Calculated properties

The Ta_{Zr} defect (site 1 of 2) in rhombohedral Hf2Zr3CN4 (#166) (doped with 11.1% tantalum) was studied in r2SCAN, where its lattice constant a equals 3.231 Å, its lattice constant c equals 39.56 Å, its mean distance from the doped site to its 6 nearest neighbours equals 2.254 Å and its change in volume per atom equals -0.927 %.
Within PBE, YAgF4 (R-3m) is found to have a lattice constant a of 3.969 Å, a lattice constant c of 20.12 Å, a density of 4.950 g/cm³, a mean distance to the nearest neighbour of 2.294 Å and a shortest distance between two atoms of 2.168 Å.
Within PBE, the Ga_{Sn} defect in monoclinic ZnSnO3 (#12) (doped with 25% gallium) is found to have a lattice constant a of 11.40 Å, a lattice constant b of 3.227 Å, a mean distance from the doped site to its 6 nearest neighbours of 2.046 Å and a change in volume per atom of -2.377 %.
Within LDA, rhombohedral Cd2Zn3S3Se2 (#160) is found to have a lattice constant a of 3.929 Å, a lattice constant c of 48.95 Å, a density of 5.139 g/cm³, a mean distance to the nearest neighbour of 2.365 Å and a shortest distance between two atoms of 2.287 Å.
Pb2ClI3 (P3m1) was studied in PBE+D3(BJ), where its lattice constant a equals 4.508 Å and its lattice constant c equals 26.52 Å.
Within r2SCAN, trigonal Ga2AlSb3 (#156) is found to have a lattice constant a of 4.351 Å, a lattice constant c of 10.64 Å, a density of 5.059 g/cm³, a mean distance to the nearest neighbour of 2.659 Å and a shortest distance between two atoms of 2.652 Å.
orthorhombic NbMo3Se8 (#44) was studied in PBE+D3(BJ), where its lattice constant a equals 3.314 Å, its lattice constant b equals 25.09 Å and its lattice constant c equals 5.743 Å.
cubic HfCo2 (#227) was studied in PBEsol, where its lattice constant a equals 6.757 Å. As measured, it has a = 6.898 Å (diffraction).
Within PBEsol, monoclinic In3P2As (#8) is found to have a lattice constant a of 15.57 Å, a lattice constant b of 12.59 Å and a lattice constant c of 10.02 Å.
The Pd_{Ag} defect in B11 TiAg (#129) (substitution level 1/16) was studied in PBEsol, where its lattice constant a equals 2.866 Å, its lattice constant c equals 8.039 Å, its mean distance from the doped site to its 12 nearest neighbours equals 2.861 Å and its change in volume per atom equals -0.496 %.
Within PBEsol, N substituting for O (next to 1 Cd, 2 Mg and 1 Zn) in MgCdZn2O4 (Pm) (1 in 16) is found to have a lattice constant a of 5.726 Å, a lattice constant b of 3.337 Å, a lattice constant c of 5.628 Å, a mean distance from the doped site to its 4 nearest neighbours of 2.051 Å and a change in volume per atom of 0.140 %.
The Lu_{Zr} defect in cubic ZrPtGe (#216) (substitution level 1/8) was studied in PBEsol, where its lattice constant a equals 6.152 Å, its mean distance from the doped site to its 4 nearest neighbours equals 2.720 Å and its change in volume per atom equals 0.947 %.
Within PBEsol, tetragonal LiH2N is found to have a lattice constant a of 4.905 Å and a lattice constant c of 10.24 Å. Measurements on it find a = 5.01, c = 10.22 Å (tetragonal).
monoclinic SrGa2Al2 (#12) was studied in PBEsol, where its lattice constant a equals 11.81 Å, its lattice constant b equals 4.405 Å, its lattice constant c equals 8.808 Å and its β of the conventional cell equals 112.4 °.
Within PBE, the Pd_{Ag} defect in hexagonal AgAl (#187) (doped with 8.33% palladium) is found to have a lattice constant a of 2.976 Å, a lattice constant c of 4.364 Å, a mean distance from the doped site to its 12 nearest neighbours of 2.850 Å and a change in volume per atom of -1.018 %.
Mo substituting for Nb (site 2 of 2) in LaYNb2O8 (C2) (1 in 4) was studied in PBEsol, where its lattice constant a equals 7.055 Å, its lattice constant b equals 11.17 Å, its lattice constant c equals 5.086 Å, its mean distance from the doped site to its 4 nearest neighbours equals 1.876 Å and its change in volume per atom equals -0.305 %.
orthorhombic LaNiSi2 (#63) was studied in PBE, where its lattice constant a equals 4.228 Å, its lattice constant b equals 16.64 Å, its lattice constant c equals 4.115 Å, its density equals 5.821 g/cm³, its mean distance to the nearest neighbour equals 2.548 Å and its shortest distance between two atoms equals 2.350 Å.
Within PBE, the Zr_{Sc} defect (site 1 of 3) in monoclinic ScInN2 (#5) (substitution level 1/9) is found to have a lattice constant a of 5.677 Å, a lattice constant b of 9.796 Å, a lattice constant c of 5.676 Å, a mean distance from the doped site to its 6 nearest neighbours of 2.264 Å and a change in volume per atom of 0.593 %.
orthorhombic Co2P (#62) was studied in PBEsol, where its lattice constant a equals 5.410 Å, its lattice constant b equals 3.468 Å, its lattice constant c equals 6.526 Å, its density equals 8.073 g/cm³, its mean distance to the nearest neighbour equals 2.161 Å and its shortest distance between two atoms equals 2.124 Å. Experiment gives it a = 5.646, b = 3.513, c = 6.608 Å (diffraction, on the paper's own axes) and a density of 7.55 g/cm³ (theoretical density).
Within PBEsol, Ca3SiO (Imma) is found to have a lattice constant a of 6.578 Å, a lattice constant b of 9.301 Å and a lattice constant c of 6.597 Å. Experiment gives it a = 6.67, b = 9.43, c = 6.67 Å (powder X-ray diffraction, on the paper's own axes).
Cu substituting for Zn (site 3 of 4) in MgZnO2 (P3m1) (1 in 12) was studied in r2SCAN, where its lattice constant a equals 3.255 Å, its lattice constant c equals 20.59 Å, its mean distance from the doped site to its 4 nearest neighbours equals 1.985 Å and its change in volume per atom equals -0.039 %.
Within PBEsol, trigonal Cs4Au6S5 (#157) is found to have a lattice constant a of 10.24 Å and a lattice constant c of 5.327 Å. As measured, Cs4Au6S5 (P31m) has a = 10.243, c = 5.29 Å (diffraction).
monoclinic CoPtGeSi (#4) was studied in PBEsol, where its lattice constant a equals 4.827 Å, its lattice constant b equals 4.542 Å, its lattice constant c equals 4.923 Å, its density equals 11.06 g/cm³, its mean distance to the nearest neighbour equals 2.376 Å and its β of the conventional cell equals 99.39 °.
HfZrN (Pmn21) was studied in r2SCAN, where its lattice constant a equals 3.270 Å, its lattice constant b equals 5.458 Å and its lattice constant c equals 5.288 Å.
Within PBEsol, the S_{As} defect in rhombohedral CdGePAs (#160) (substitution level 1/7) is found to have a lattice constant a of 4.079 Å, a lattice constant c of 20.07 Å, a mean distance from the doped site to its 4 nearest neighbours of 2.475 Å and a change in volume per atom of -0.486 %.
The Cr_{Mn} defect in C1b MnAuSb (substitution level 1/8) was studied in PBEsol (remark: not the ground state), where its lattice constant a equals 6.344 Å, its mean distance from the doped site to its 4 nearest neighbours equals 2.786 Å and its change in volume per atom equals 0.166 %.
Within LDA, the Ga_{Ge} defect (next to 3 Ge and 1 Si) in trigonal GeSi2 (#156) (substitution level 1/12) is found to have a lattice constant a of 3.846 Å, a lattice constant c of 19.21 Å, a mean distance from the doped site to its 4 nearest neighbours of 2.389 Å and a change in volume per atom of -0.011 %.
rock-salt SnTe (#225) was studied in r2SCAN, where its lattice constant a equals 6.374 Å. When it is measured, a = 6.33 Å (rock-salt, 300 K).
Within PBEsol, orthorhombic GaAl2P2As (#44) is found to have a lattice constant a of 3.916 Å, a lattice constant b of 11.73 Å and a lattice constant c of 5.526 Å.
The Pb_{Li} defect in tetragonal LiAuO (#139) (doped with 8.33% lead) was studied in PBE, where its lattice constant a equals 9.196 Å, its lattice constant c equals 4.139 Å, its mean distance from the doped site to its 4 nearest neighbours equals 2.638 Å and its change in volume per atom equals 5.252 %.
Within PBEsol, the As_{Te} defect (next to 1 Cd and 3 Mg) in hexagonal MgCdZnTe3 (#186) (substitution level 1/18) is found to have a lattice constant a of 4.428 Å, a lattice constant c of 22.15 Å, a mean distance from the doped site to its 4 nearest neighbours of 2.533 Å and a change in volume per atom of -1.517 %.
Within PBE, trigonal SnGe2 (#164) is found to have a lattice constant a of 4.265 Å, a lattice constant c of 10.68 Å, a density of 5.208 g/cm³, a mean distance to the nearest neighbour of 2.592 Å and a shortest distance between two atoms other than H of 2.512 Å.